Calculated properties

Crystal, Space group, Theory, Result, measured
orthorhombic LiMg4In, Amm2, r2SCAN meta-GGA, phonon-limited resistivity at 300 K along the best direction in r2SCAN 6.52 μΩ cm; ratio of the highest to the lowest resistivity by direction in r2SCAN 1.43; phonon-limited resistivity at 77 K by Ziman's formula in r2SCAN 1.19 μΩ cm; rise of the phonon-limited resistivity with temperature at 300 K in r2SCAN 0.37 % per K; Drude lifetime of the electrons at 300 K in r2SCAN 15.1 fs; plasma energy in r2SCAN 6.55 eV, -
LiYCu2P2, P-3m1, r2SCAN meta-GGA, phonon-limited resistivity at 300 K along the best direction in r2SCAN 37.66 μΩ cm, -
hexagonal rhenium(VI) oxide (ReO3), P6_322, r2SCAN meta-GGA, phonon-limited resistivity at 300 K along the best direction in r2SCAN 15.16 μΩ cm, -
tetragonal Ba2PtIrN2, P4/mmm, r2SCAN meta-GGA, phonon-limited resistivity at 300 K along the best direction in r2SCAN 1.50 μΩ cm; ratio of the highest to the lowest resistivity by direction in r2SCAN 19.27; phonon-limited resistivity at 77 K by Ziman's formula in r2SCAN 0.67 μΩ cm; rise of the phonon-limited resistivity with temperature at 300 K in r2SCAN 0.418 % per K; Drude lifetime of the electrons at 300 K in r2SCAN 44.0 fs; plasma energy in r2SCAN 5.21 eV, -
orthorhombic titanium monosilicide (TiSi), Cmcm, r2SCAN meta-GGA, phonon-limited resistivity at 300 K along the best direction in r2SCAN 15.02 μΩ cm; ratio of the highest to the lowest resistivity by direction in r2SCAN 1.28; phonon-limited resistivity at 77 K by Ziman's formula in r2SCAN 1.30 μΩ cm; rise of the phonon-limited resistivity with temperature at 300 K in r2SCAN 0.42 % per K; Drude lifetime of the electrons at 300 K in r2SCAN 30.5 fs; plasma energy in r2SCAN 3.07 eV, -
tetragonal ThZn2Al2, I4/mmm, r2SCAN meta-GGA, phonon-limited resistivity at 300 K along the best direction in r2SCAN 19.77 μΩ cm; ratio of the highest to the lowest resistivity by direction in r2SCAN 1.3; phonon-limited resistivity at 77 K by Ziman's formula in r2SCAN 3.36 μΩ cm; rise of the phonon-limited resistivity with temperature at 300 K in r2SCAN 0.37 % per K; Drude lifetime of the electrons at 300 K 19.7 fs; plasma energy in r2SCAN 3.41 eV, -
δ-YH2, Fm-3m, r2SCAN meta-GGA, phonon-limited resistivity at 300 K along the best direction in r2SCAN 15.97 μΩ cm; ratio of the highest to the lowest resistivity by direction in r2SCAN 1; phonon-limited resistivity at 77 K by Ziman's formula in r2SCAN 2.08 μΩ cm; rise of the phonon-limited resistivity with temperature at 300 K in r2SCAN 0.41 % per K; Drude lifetime of the electrons at 300 K in r2SCAN 13.6 fs; plasma energy in r2SCAN 4.75 eV, "YH2 (Fm-3m): plasma energy = 4.45 eV (film, ellipsometry)"
cubic V6IrGa, Pm-3, r2SCAN meta-GGA, phonon-limited resistivity at 300 K along the best direction in r2SCAN 78.32 μΩ cm; ratio of the highest to the lowest resistivity by direction in r2SCAN 1; phonon-limited resistivity at 77 K by Ziman's formula in r2SCAN 7.59 μΩ cm; rise of the phonon-limited resistivity with temperature at 300 K in r2SCAN 0.391 % per K; Drude lifetime of the electrons at 300 K in r2SCAN 6.9 fs; plasma energy in r2SCAN 3.00 eV, -